At the HSE06+D3 level, tetradymite-type Bi₂Se₂Te ((112̄0) biaxial strain, ε = +1.5%) shows a volume of 31.6 Å³ per atom. In experiments on unstrained Bi2Se2Te (R-3m), the volume is 29.43 Å³/atom (diffraction).

According to GW (G0W0@HSE06), C₄H₆N₂Te₂Si (space group Pmmn) (pressure: 1 GPa) has a calculated smallest direct gap of 5.118 eV.

At the HSE06 level, RuAsSe (space group P2₁) ((001) biaxial strain, ε = +1%) shows a calculated band gap of 1.78 eV.

At the PBEsol level, InSn3 (space group I-42d) shows a formation energy of -0.02 eV per atom.

At the rVV10 level, C₆H₁₀O₆ (space group C2) (pressure: 6 GPa) (remark: doubtful) shows an electron effective mass of 5.29 electron masses.

According to PBEsol, Pd4AgCuAl2 (space group R-3m) has a density of 9.565 g/cm³, a mean distance to the nearest neighbour of 2.574 Å, a lattice constant a of 4.291 Å, a lattice constant c of 21.27 Å and a mean distance from the Pd site to its 14 nearest neighbours of 2.815 Å.

At the PET-OMat-S (machine-learned potential) level, Ba₂Cd₄InSi₃ (space group P4̄m2) shows a volume of 25.9 Å³ per atom.

At the WC level, ThCr2Si2-type BaPd₂As₂ (pressure: 3 GPa) shows a volume of 20.3 Å³ per atom.

According to r2SCAN+D4, Cu₂Sb₂O₂SSe (space group P4mm) has an electron effective mass of 0.24 electron masses.

At the PET-OMat-S (machine-learned potential) level, MnFe₂CoNi (space group Fmm2) (+1% axial strain in the [010] direction) shows a volume of 11.2 Å³ per atom.

According to PBEsol, fluorite-type SiO2 (space group Fm-3m) has a density of 4.245 g/cm³, a mean distance to the nearest neighbour of 1.969 Å, a lattice constant a of 4.547 Å and a shortest distance from Si to another atom of 1.969 Å. In experiments on SiO2 (amorphous, fused quartz fiber), the density is 2.2 g/cm³.

At the N12 level, Au₃InSb₂ (space group Cmcm) (-1% axial strain in the [100] direction) shows a reflectance at 589 nm of 78.42 %, a refractive index at 589 nm of 1.762, an extinction coefficient at 589 nm of 5.002, a refractive index at 193 nm of 0.901 and an extinction coefficient at 193 nm of 1.863.

At the SCAN level, Mg₃Y₄Ag (space group P4/mmm) (same cell size and shape as Mg₃La₄Ag) shows a calculated band gap of 0.00 eV.

According to SevenNet-l3i5 (machine-learned potential), Ba₃Mn₂O₇ (space group Imm2) (remark: doubtful) has a volume of 14.6 Å³ per atom.

According to LAK, Fe₄Ir₂GaSn (space group P4̄m2) (same cell size and shape as Fe₄Ir₂GaGe) has a magnetic moment of 1.45 μB per atom.

At the rVV10 level, C₁₇H₁₀N₅O₈Se₄ (space group P1̄) shows a lowest optical phonon at the zone centre (negative if imaginary) of 22.81 cm⁻¹.

At the vdW-DF2 level, ZrNbZn₆ (space group Amm2) shows a density of states within about 0.4 eV of the Fermi level of 0.538 states/eV per atom.

According to HSE06@PBE, Ga4AlAs5 (space group I-4) has a calculated band gap of 1.53 eV. In experiments on Al0.2Ga0.8As (alloy, F-43m), the band gap is 1.76 eV (film, low temperature, -400 mV bias, photocurrent onset).

According to r2SCAN+D3(BJ), C₆H₁₀F₆N₂Si (space group P2/c) (pressure: 4 GPa) has a volume of 8.0 Å³ per atom. In the lab, C6H10F6N2Si (P2/c) at ambient pressure shows a volume of 9.40 Å³/atom (100 K, diffraction).

At the r2SCAN+SOC level, Sc₃BiN (space group Pm3̄m) shows a density of states within about 0.2 eV of the Fermi level of 0.794 states/eV per atom.

At the vdW-DF-cx level, C₂H₄N₄ (space group P2₁/c) shows a calculated smallest direct gap of 4.773 eV.

At the SevenNet-l3i5 (machine-learned potential) level, Co4Pt3Ni (space group Immm) shows a shear modulus (Hill average) of 92.41 GPa, a Young's modulus (Hill average) of 247.5 GPa, a Poisson's ratio (Hill average) of 0.339, a longitudinal speed of sound in a polycrystal of 5.127 km/s, a transverse speed of sound in a polycrystal of 2.530 km/s and an elastic Debye temperature of 362.9 K.

At the HSE06 level, HfMoSi₂C₄ (space group P3m1) shows a formation energy of 0.19 eV per atom.

According to LDA, Ta₂MoCoIr₂Si₃ (space group Amm2) has a density of states within about 0.2 eV of the Fermi level of 0.824 states/eV per atom.

At the PBEsol level, Mn2NiGe (space group P4/mmm) shows a volume of 11.7 Å³ per atom.

At the PBEsol level, La₂YIn₃S₆ (space group C2/m) shows a formation energy of -1.41 eV per atom.

At the PBEsol level, W₄MoN₅ (space group P6̄m2) ((112̄0) biaxial strain, ε = -1%) shows a density of states within about 0.2 eV of the Fermi level of 0.515 states/eV per atom, an energy relative to the unstrained cell of 5.289 meV/atom and a mean in-plane stress, positive in tension of -8.272 GPa.

At the r²SCAN level, AgCuZnGeTe4 (space group I-4) (-1% biaxial strain in the (001) plane) shows a strain normal to the (001) plane of 1.222 %.

At the PBEsol level, DyCuPb (space group P4₂22) shows a density of states within about 0.4 eV of the Fermi level of 2.062 states/eV per atom, a spin polarisation near the Fermi level of -70.45 %, a largest spin moment on one atom of 4.647 μB and an energy relative to the F-43m order of 349.4 meV/atom.

According to rVV10, HfWS₂Te₂ (space group P3m1) has a formation energy of -0.65 eV per atom.

At the HSE06 level, Mg2Mn2S3Se (space group Cm) (+2% uniaxial strain along [001]) shows a volume of 23.5 Å³ per atom.

At the PBEsol level, MnFeHfSn₂ (space group I4̄m2) shows a volume of 18.2 Å³ per atom.